compound, symmetry, system, method, result, experiment
alpha-alane (AlH3), -, -0.75% (0001) biaxial strain, DFT-PBEsol, lattice parameter a 4.312 angstrom; lattice parameter c 11.80 angstrom; crystal density 1.574 g/cm^3; ⟨d_NN⟩ 1.724 angstrom; shortest Al nearest-neighbour distance 1.724 angstrom; maximum first-shell Al–neighbour separation r_max 1.724 angstrom, "unstrained AlH3 (R-3c): a = 4.449, c = 11.804 Å (powder); unstrained AlH3 (α, R-3c): density = 1.477 g/cm³"
fluorite CdF2, Fm-3m, -, DFT-PBEsol, CBM effective mass 0.37 m_0, electron mass = 0.4 m_e
PdIn, Pm-3m, -, DFT-r2SCAN, electron-phonon interaction constant lambda 0.491; electronic mean free path ℓ at 300 K 9.515 nm, -
wurtzite CdTe, -, -, DFT (LDA), volume per atom 33.1 A^3/atom, CdTe (F-43m): volume = 34.01 Å³/atom (diffraction)
hcp Lu, -, pressure: 1.5 GPa, PET-OMAD-S (machine-learned potential), bulk modulus 53 GPa, Lu (P63/mmc) at ambient pressure: bulk modulus = 50 GPa
ε-FeSi, P213, at 8 GPa, DFT-PBEsol, longitudinal sound speed in the polycrystalline material 8.636 km/s; isotropic aggregate V_S 4.998 km/s; Debye temperature Θ_D from the average sound velocity 757.4 K, "FeSi (P213) at ambient pressure: Debye temperature = 680 K (single crystal, from elastic constants, from measured low-temperature elastic constants)"
ordered Mg0.5Zn0.5O, P-4m2, +0.8% (100) biaxial strain, DFT-r2SCAN, direction-averaged hole mass m_h (harmonic mean) 0.918 m_0; E_strained − E_unstrained 1.016 meV atom⁻¹; average in-plane stress (tensile positive) 1.849 GPa, -
ordered Ga0.5Al0.5N, P3m1, "(0001) plane strained biaxially by +3%, remaining dimensions unchanged", PET-OMAD-S (machine-learned potential), E_strained − E_unstrained 27.69 meV atom⁻¹; average in-plane stress (tensile positive) 12.61 GPa, -
NaInO2, R-3m, uniaxial [0001] strain of -0.75%, DFT-PBEsol, avg. transverse strain ε_T 0.115 %, -
zinc blende ZnS, F-43m, pressure: 3 GPa, HSE06@PBE, calculated VBM–CBM gap 3.58 eV, "ZnS (β, F-43m) at ambient pressure: band gap = 3.54 eV (300 K)"
alpha-Al, -, "(110) plane strained biaxially by +1%, remaining dimensions unchanged", DFT-PBEsol, electron-phonon interaction constant lambda 0.435; electronic mean free path ℓ at 300 K 21.43 nm, "unstrained Al (Fm-3m): electron–phonon coupling constant = 0.38 (by McMillan's formula, inverted McMillan formula from Tc and the Debye temperature)"
Al2BP3, P3m1, -2.4% (0001) biaxial strain, MS2, calculated lowest direct bandgap 2.050 eV, -
AlBP2, P3m1, "(11-20) plane strained biaxially by +1%, remaining dimensions unchanged", HSE06@PBE, calculated VBM–CBM gap 1.03 eV, -
PbSnSeTe, R3m, -, DFT (LDA), volume per atom 28.7 A^3/atom, -
Li2HI, P4/mmm, -, DFT-HSE06, calculated VBM–CBM gap 3.94 eV, -
TlCl, Fm-3m, -, TASK, CBM effective mass 0.41 m_0, "TlCl (phase not stated): electron mass = 0.551 m_e (polaron mass, at 5 K or lower, cyclotron resonance)"